We ran mBJ on Pb₂HfSnO₆ [Imm2, #44] and found that its conduction-band effective mass is 0.44 m0.
We ran HSE06 on Ba₃Sc₂ZrS₉ [P-3m1, #164] and found that its formation energy from the elements is -1.89 eV atom⁻¹.
We ran r²SCAN on Pd3B [P6322] and found that its mean atomic volume is 13.3 Å^3/atom. Experimentally, Pd3B (Pnma) has a volume of 12.49 Å³/atom (diffraction).
We ran r2SCAN+rVV10 on Cs₂MnF₅ [P4/mmm, #123] and found that its formation energy from the elements is -3.09 eV atom⁻¹.